Computed values

Compound	Space group	System	Method	Remark	Result	experiment
ordered In$_{0.5}$Al$_{0.5}$Sb	R3m, rhombohedral	fixed InGaSb$_2$ cell	GGA-PBEsol	without LO-TO splitting	top zone-centre optical mode 316 cm⁻¹	-
Mg$_3$Zn$_4$Se$_7$	R3, rhombohedral	-	r2SCAN+rVV10	-	harmonic average of the effective mass of holes over crystal directions 0.393 mₑ	-
Nb$_4$TaW	P2/m, monoclinic	-	GGA-PBEsol	-	mean atomic volume 17.1 Å³ per atom	-
β-cristobalite SiO$_2$	I$\bar{4}$2d, tetragonal	uniaxially strained by -1% along [110]	GGA-PBEsol	-	wavenumber of the lowest-lying optical phonon at the Brillouin zone centre (negative if imaginary) 131.3 cm⁻¹; mean κ$_{lat}$ (T = 300 K) 9.861 W/m-K; phonon thermal conductivity perpendicular to the c-axis at room temperature 10.10 W/m-K; c-axis lattice thermal conductivity at room temperature 9.393 W/m-K; isotropic average of the lattice thermal conductivity tensor at room temperature in the absence of isotopic disorder 9.876 W/m-K	unstrained SiO2 (amorphous, fused silica): thermal conductivity 1.4 W/(m K) (bulk); unstrained SiO2 (phase not stated): thermal conductivity 6.19 W/(m K) (in the basal plane, crystalline), thermal conductivity 10.7 W/(m K) (single crystal, along c, 298 K, crystalline silica, polymorph not named)
Ti$_2$AlN MAX phase	-	(0001)-plane biaxial strain: +1%	CHGNet 0.3.0 (machine-learned potential)	-	E(ε) − E(0) 1.331 meV atom⁻¹; mean in-plane stress σ$_∥$ (positive = tensile) 1.498 GPa	-
Mg$_2$SnGeN$_4$	I$\bar{4}$, tetragonal	-	r²SCAN	-	low-frequency dielectric constant 9.2	-
CaCuSb	P6$_3$/mmc, hexagonal	-	GGA-PBEsol	-	wavenumber of the lowest-lying optical phonon at the Brillouin zone centre (negative if imaginary) 36.30 cm⁻¹	-
wurtzite ZnSe	P63mc	-1% biaxial strain in the (11-20) plane	G0W0+BSE	-	n at 589 nm including e–h interaction 2.675	unstrained ZnSe (F-43m): refractive index 2.66 (wavelength given as 500-600 nm)
beta-MoB	-	(010)-plane biaxial strain: -0.5%	WC	-	density of electronic states g(E) within roughly 0.2 eV on either side of the Fermi level 0.456 states/eV per atom; Fermi velocity averaged over the Fermi surface 5.858 10⁵ m/s	-
GaAl2P3	I-4m2	-1% biaxial strain in the (001) plane	r²SCAN	-	wavenumber of the lowest-lying optical phonon at the Brillouin zone centre (negative if imaginary) 108.8 cm⁻¹; mean κ$_{lat}$ (T = 300 K) 48.88 W/m-K; phonon thermal conductivity perpendicular to the c-axis at room temperature 54.55 W/m-K; isotropic average of the lattice thermal conductivity tensor at room temperature in the absence of isotopic disorder 50.05 W/m-K	-
ZrNi$_2$Zn$_3$	P6/mmm, hexagonal	-	PET-OMat-S (machine-learned potential)	-	mean atomic volume 14.4 Å³ per atom	-
ordered InI$_{0.5}$Br$_{0.5}$	P$\bar{1}$, triclinic	-	HSE06+D3(BJ)	doubtful: it relaxed to a cell whose proportions differ from the given one's by over 8%	average electron effective mass 0.03 mₑ	-
BaTe	P6$_3$/mmc, hexagonal	-	LDA	-	mean atomic volume 40.4 Å³ per atom	BaTe (Fm-3m): volume 42.62 Å³/atom (diffraction)
L21 NbCo$_2$Al	-	-	optB88-vdW	-	density of electronic states g(E) within roughly 0.2 eV on either side of the Fermi level 0.340 states/eV per atom; Fermi velocity averaged over the Fermi surface 3.128 10⁵ m/s; spin polarisation near the Fermi level 59.09 %; maximum site-projected spin moment 0.996 μ_B	ordered moment 0.67 μB (for Co)
LiO	C2/m	-	HSE	-	mean atomic volume 8.8 Å³ per atom	LiO (P63/mmc): volume 8.37 Å³/atom (diffraction)
K$_2$MoOBr$_5$	I4mm, tetragonal	-	DD-PBE0	-	maximum site-projected spin moment 0.491 μ_B	-